DFT results

Within PBEsol, a neutral silicon vacancy (site 2 of 3) in ordered Ge1.5Si1.5C [Pmm2, #25] (32-atom cell, from the pure elements) is found to have a formation enthalpy of -0.05 eV. SrCa5O6 [C2/m, #12] was studied in HSE06, where its lattice parameter along the a axis equals 5.956 Å, its cell length b equals 10.32 Å, its c-axis lattice parameter equals 5.951 Å, its D_calc equals 3.700 g/cm^3, its mean distance to the closest neighbouring atom equals 2.380 Å and its β (conventional cell) equals 109.5 deg. The (0 1 0) facet of ordered Ta0.5Nb0.5W3 [Imm2, #44] (6.7 Å film) was studied in r²SCAN+SOC (remark: doubtful: it includes the strain energy of another functional's geometry), where its surface energy γ equals 3.45 J m⁻². Copper-site gallium (site 1 of 2) in kesterite Cu2ZnSnS4 (1 in 10) was studied in HSE06 (remark: doubtful: it includes the strain energy of another functional's geometry), where its substitutional energy equals 1.98 eV. A neutral zirconium vacancy in TaZrS4 [P2/m, #10] (24-atom cell) was studied in r²SCAN+D3(BJ), where its average outward movement of the atoms coordinating the defect site equals -0.010 Å and its largest displacement magnitude among host-lattice atoms equals 0.145 Å. Within HSE12, a slab model of the (110) surface of MnFe3PtPd (about 8 Å thick (on the ordered crystal's own axes), with Ni for the outermost Mn) is found to have a DOS within ~0.2 eV of E_F of 0.231 states/eV per atom, a degree of spin polarisation around E_F of -20.96 % and a largest local spin magnetic moment μ_spin of 3.923 μ_B. Within HSE06, LaTaO4 [Cmc21, #36] is found to have a lattice parameter along the a axis of 3.940 Å, a cell length b of 14.80 Å, a c-axis lattice parameter of 5.637 Å, a D_calc of 7.758 g/cm^3, a mean distance to the closest neighbouring atom of 2.019 Å and a shortest nearest-neighbor distance of 1.897 Å. As measured, it has a = 3.946, b = 14.706, c = 5.664 Å (diffraction, on the paper's own axes). Within r2SCAN, a neutral francium vacancy in Fr2WF6 [Fm-3m, #225] (36-atom cell) (remark: doubtful: the average over energy may be far from the value at the Fermi level itself, and can even change the other way) is found to have a DOS within ~0.4 eV of E_F of 0.961 states/eV per atom.